How well do first-principles methods describe spinel CoFe2O4 (Fd-3m)?

Formation energy. In the lab it is -1087.4 kJ/mol, or -1.61 eV/atom (formation enthalpy, 298 K), -1089 kJ/mol, or -1.612 eV/atom (formation enthalpy, 298 K, Kubaschewski's thermochemical tables) and -1088.7 kJ/mol, or -1.6119 eV/atom (formation enthalpy, cubic, 298 K). Calculations give -1.628 eV/atom with PBE+U, -1.706 eV/atom with hybrid DFT (HSE06), -1.107 eV/atom with DFT-PBE, -1.589 eV/atom with r2SCAN+U, -1.552 eV/atom with r2SCAN+rVV10 and -1.517 eV/atom with DFT (r2SCAN).

Bulk modulus. Experiment gives 185.7 GPa (single crystal, from measured single-crystal elastic constants) and 179.4 GPa (inverse spinel, 298 K, reciprocal of measured compressibility). Calculations give 183 GPa with r2SCAN+U and 177 GPa with DFT (r2SCAN).

Lattice constant a. Measurements give 8.38 Å (spinel, 293 K), 8.367 Å (spinel) and 8.39 Å (spinel). Calculations give 8.33 Å with DFT-PBE, 8.516 Å with PBE+U and 8.418 Å with DFT (r2SCAN).